{"formula": "Ta4C3N", "sg": "Fmm2", "case": "+1.12% shear, axes [100] and [010]", "xc": "MACE-MPA-0 (machine-learned potential)", "strain energy [meV/atom]": 0.180, "shearing stress (τ) [GPa]": 0.449}
{"formula": "HfTi2VSi8", "sg": "Pm", "xc": "r²SCAN", "V/N [A^3/atom]": 14.4}
{"formula": "Sn2ZnO3", "sg": "C2/m", "xc": "PBEsol", "hole effective mass (harmonic mean over directions) [m_0]": 0.742}
{"formula": "Cd2SnSiN4", "sg": "Pc", "xc": "HSE06@PBE", "calculated bandgap [eV]": 1.60}
{"formula": "KInClBr", "sg": "P4mm", "case": "(100)-plane biaxial strain: +1%", "xc": "MACE-MPA-0 (machine-learned potential)", "strain energy [meV/atom]": 0.653, "average in-plane normal stress (+ tensile, − compressive) [GPa]": 0.322}
{"formula": "ZnO", "sg": "F-43m", "case": "(110)-plane biaxial strain: -1.5%", "xc": "PET-OMat-S (machine-learned potential)", "V/N [A^3/atom]": 12.2, "measured": "unstrained ZnO (P63mc): volume 11.90 Å³/atom (298 K, diffraction)"}
{"formula": "B20 MnSi", "case": "(001) in-plane biaxial strain of -2.25%, no out-of-plane cell relaxation", "xc": "PBEsol", "total magnetic moment per atom [μ_B/atom]": 0.40, "measured": "unstrained MnSi (P213): saturation moment per atom 0.2 μB (below Curie temperature)"}
{"formula": "HfTiSe4", "case": "freestanding sheet", "xc": "PBEsol", "average in-plane Young's modulus of the sheet [N/m]": 67.64}
{"formula": "CaHI", "sg": "P63/mmc", "xc": "SCAN", "V/N [A^3/atom]": 22.3, "measured": "CaHI (P4/nmm): volume 24.70 Å³/atom (diffraction)"}
{"formula": "BC8 C", "xc": "WC", "isotropic aggregate V_P [km s⁻¹]": 17.51, "transverse acoustic velocity v_T in polycrystalline form [km s⁻¹]": 12.09, "Debye temperature from elastic constants [K]": 2212, "measured": "C (diamond, Fd-3m): longitudinal speed of sound 17.5 km/s, transverse speed of sound 12.3 km/s (derived from measured elastic constants), Debye temperature 1840 K (calorimetric, specific heat)"}
{"formula": "CrTi2HfN4", "sg": "Pmmm", "xc": "rSCAN", "remark": "doubtful: it includes the strain energy of another functional's geometry", "ΔE_f [eV/atom]": -1.66}
{"formula": "Co6Zn2CSe", "sg": "P4/mmm", "xc": "PBEsol", "total magnetic moment per atom [μ_B/atom]": 0.44}
{"formula": "NbCo", "sg": "Pm-3m", "xc": "PET-OMat-S (machine-learned potential)", "modulus of rigidity (Hill average) [GPa]": 45.08, "Young's modulus (Voigt–Reuss–Hill average) [GPa]": 124.7, "elastic stiffness constant C11 [GPa]": 218.5, "elastic stiffness constant C12 [GPa]": 156.1, "elastic stiffness constant C44 [GPa]": 57.66, "Poisson's ratio (Voigt–Reuss–Hill average)": 0.383}
{"formula": "Sn4S5Se3", "sg": "R3m", "xc": "AM05", "remark": "doubtful: it includes the strain energy of another functional's geometry", "ΔE_f [eV/atom]": -0.35}
{"formula": "FeMoPBi", "sg": "P3m1", "case": "+3.38% shear, axes [0001] and [1-100]", "xc": "SCAN", "density of states at the Fermi energy [states/eV per atom]": 0.673, "Fermi velocity averaged over the Fermi surface [10⁵ m/s]": 2.977, "spin polarisation near the Fermi level [%]": -52.59, "maximum site-projected spin moment [Bohr magnetons]": 1.886}
{"formula": "CaRhCrO4", "sg": "P212121", "xc": "PBE+U", "V/N [A^3/atom]": 13.2}